BWO (Bi2WO6) in Pca2_1 by GW (G₀W₀@r2SCAN) => calculated direct band gap 3.73 eV, VBM quasiparticle weight Z 0.76, quasiparticle residue at the bottom of the conduction band 0.79, calculated band-gap energy (incl. SOC) 3.66 eV, calculated smallest same-k valence-to-conduction gap with SOC 3.68 eV
copper(I) oxide (Cu2O) in Fd-3m by GW (G₀W₀@r2SCAN) => calculated direct band gap 3.11 eV, VBM quasiparticle weight Z 0.69, quasiparticle residue at the bottom of the conduction band 0.73, calculated band-gap energy (incl. SOC) 3.04 eV, calculated smallest same-k valence-to-conduction gap with SOC 3.04 eV; vs measured: Cu2O (cubic, Pn-3m): band gap 2.17 eV (298 K); Cu2O (cuprite, Pn-3m): band gap 2.17 eV (single crystal, 1.2 K, optical absorption)
TlAg2C2O6 in P-1 by DFT-HSE06 => calculated direct band gap 0.96 eV, calculated band-gap energy (incl. SOC) 0.90 eV
Eu2SF2 in P-3m1 by DFT-HSE06 => calculated direct band gap 2.30 eV